Computed values

crystal; space group; system; functional; remark; result; expt.
2H-VTe2; P6_3/mmc; -; vdW-DF2; -; mean atomic volume 29.9 A^3/atom; VTe2 (C2/m): volume = 24.47 Å³/atom (diffraction)
BaAgGa3; I4mm; -; DFT-PBEsol; -; "near-Fermi-level density of states (DOS, window half-width ≈ 0.2 eV) 0.421 states/eV per atom; G_H 27.99 GPa; Hill Young's modulus E_H 72.16 GPa; elastic tensor component C11 91.28 GPa; elastic tensor component C12 25.80 GPa; elastic tensor component C13 49.14 GPa"; -
Ca3MgO4; Cmmm; +1.6% uniaxial strain along [001]; DD-RSH-CAM; -; theoretical electronic band gap 7.26 eV; -
GeClBr; C2/m; under an applied pressure of 4 GPa; rVV10; without LO-TO splitting; highest Γ-point phonon frequency 223 1/cm; -